At the r2SCAN level, the (1 0 0) surface of IrFe3 (space group #59) (film thickness 4.0 Å) shows a magnetic moment per atom of 2.52 Bohr magnetons per atom.

At the HISS level, the (10-10) surface of Fe3Cr3GeAs2 (space group #189) (film thickness 20.4 Å) (remark: doubtful) shows a WF of 4.20 eV.

According to PBEsol+D3, an ultrathin sheet of BiSbTe3 (space group #160) (N = 2 layers) has a valence band maximum below the vacuum level of 5.01 eV.

At the HSE12s level, the (0 0 1) surface of Al7Ag4 (space group #12) (film thickness 13.1 Å) shows a WF of 4.32 eV.

At the OFR2 level, a neutral Ne interstitial (Ne_i) in Al4Pt3IrCa2 (space group #115) (30-atom simulation cell, with respect to the elemental phases) (remark: doubtful: it includes the strain energy of another functional's geometry) shows an energy of formation of 3.23 eV.

According to PBEsol, a Ga dopant on an Al site (Ga_Al) (next to 4 Rh and 4 Ru) in Al6CoRh3Ru2 (space group #69) (1 out of 12) (remark: doubtful) has a density of states within about 0.4 eV of the Fermi energy of 0.294 states/eV per atom.

According to r2SCAN, Ti12Al3CdP2 (space group P-6) has a density of states within about 0.4 eV of the Fermi energy of 0.912 states/eV per atom and an E_mix (ref. Ti6Cd2P and Ti6Al2P, both P-62m) of 4.667 meV atom⁻¹.

At the HSE06 level, ordered Al0.5In0.25Ga0.25Te0.25Se0.25S0.5 (space group #6) shows a theoretical VBM–CBM gap of 2.25 eV.

At the PBEsol level, the (11-20) surface of Ru2CoAg (space group P3m1) (5.4 Å film) (remark: doubtful) shows a magnetic moment per atom of 0.32 Bohr magnetons per atom.

At the PBEsol level, the (11-20) surface of ordered Ca2NBr0.5I0.5 (space group #166) (film thickness 9.3 Å) shows a surface energy of 0.77 J m⁻².

At the r2SCAN level, Sc3Y5As2P6 (space group #166) shows a bulk modulus of 91 GPa.

At the rev-vdW-DF2 level, an In dopant on a Pd site (In_Pd) in Zn2CuPdBa4 (space group #187) (1 out of 4) shows a density of states within about 0.4 eV of the Fermi energy of 0.817 states/eV per atom.

According to r2SCAN, Ga substituting for Sn in Ba3Rh4Sn4 (space group I-42m) (1 in 12) has an energy of substitution of 0.28 eV.

At the HSE06 level, an Al dopant on a Mg site (Al_Mg) (12-fold site) in Mg2Ge (space group #129) (1 out of 16) shows an energy of substitution of 0.20 eV.

According to r²SCAN+rVV10, Mg4As3 (space group I-43d) has a density of states within about 0.4 eV of the Fermi energy of 0.489 states/eV per atom.

According to vdW-DF3-opt1, the (1 1 0) surface of Zn2IrY8 (space group #12) (film thickness 9.6 Å) has a density of states within about 0.2 eV of the Fermi energy of 1.278 states/eV per atom.

According to LDA, Nb5Ge3 (space group #193) has a density of states within about 0.4 eV of the Fermi energy of 0.751 states/eV per atom.

According to HSE06, the (1 1 0) surface of Co2RhFe3 (space group #123) (film thickness 4.0 Å) (remark: doubtful: it includes the strain energy of another functional's geometry) has a surface energy of 2.47 J m⁻².

At the r2SCAN level, a W dopant on a Ti site (W_Ti) (next to 5 C and 1 N) in NbTiCN (space group #12) (1 out of 12) shows an a-axis length of 9.776 Å, a unit-cell parameter b of 4.368 Å, a unit cell dimension c of 8.761 Å, an average bond length at the dopant site (6 nearest neighbors) of 2.192 Å and a change in cell volume per atom of 0.088 %.

As measured, undoped V2Cu3O8 (P-1) has a band gap of 2.18 eV (powder, diffuse reflectance). At the HSE06 level, a Zr dopant on a vanadium site (Zr_V) in V2Cu3O8 (space group #2) (1 out of 4) shows a theoretical widest band gap in the vicinity of the Fermi level of 1.918 eV, a theoretical electronic gap between occupied and empty levels of 1.918 eV and a maximum local spin moment of 0.785 μ_B.

At the r2SCAN level, a Pd dopant on an Au site (Pd_Au) in AuY2 (space group #62) (1 out of 8) shows a density of states within about 0.4 eV of the Fermi energy of 0.821 states/eV per atom.

At the r2SCAN level, a neutral vacancy on the Ca sublattice (V_Ca) in CaCO3 (space group #2) (30-atom host supercell) shows an average outward relaxation of the first-neighbor shell around the defect of 0.213 Å and a greatest distance moved by any host atom of 0.721 Å.

At the PBEsol+U+D3(BJ) level, the (1 0 0) surface of CuLi5O4 (space group #2) (film thickness 13.2 Å) shows an EA of 3.32 eV.

According to BEEF-vdW, a N dopant on an O site (N_O) in Zr2Hf2C3O (space group #166) (1 out of 4) (remark: doubtful: it includes the strain energy of another functional's geometry) has an energy of substitution of 1.66 eV.

At the r2SCAN level, Ir2Cu2S3O3 (space group Cm) shows a heat of formation of -0.46 eV/atom.

According to r²SCAN+SOC, a Ge dopant on a Si site (Ge_Si) in γ-Nb5Si3 (1 out of 12) (remark: doubtful: the cells may differ in a second way, such as a distortion that only some of them made, so their differences needn't come from the stated change) has a density of states within about 0.4 eV of the Fermi energy of 0.578 states/eV per atom.

At the WC level, the (1 1 0) surface of PdCoV2 (space group #123) (film thickness 5.5 Å) shows a density of states within about 0.2 eV of the Fermi energy of 1.141 states/eV per atom.

At the HISS level, a W dopant on a vanadium site (W_V) (site 1 of 2) in Mo4V3Ta (space group #47) (1 out of 12) shows a density of states within about 0.4 eV of the Fermi energy of 0.633 states/eV per atom.

According to r2SCAN, a Hf dopant on a Ta site (Hf_Ta) (14-fold site) in Al3Ta5 (space group #69) (1 out of 20) has a density of states within about 0.4 eV of the Fermi energy of 0.480 states/eV per atom.

According to PBEsol, Ag2H2F5 (space group #71) has a volume of 13.0 Å3/atom.

According to MS0, a neutral Ag antisite on the Pd site (Ag_Pd) (site 1 of 4) in Ag2Pd9Fe (space group #123) (24-atom simulation cell, with respect to the elemental phases) (remark: doubtful: it includes the strain energy of another functional's geometry) has an energy of formation of 0.46 eV.

At the PET-OMat-S (machine-learned potential) level, a substitutional S atom (S_C) in rhombohedral graphite (C) (1 out of 50) (remark: doubtful: it includes the strain energy of another functional's geometry) shows an energy of substitution of 3.56 eV.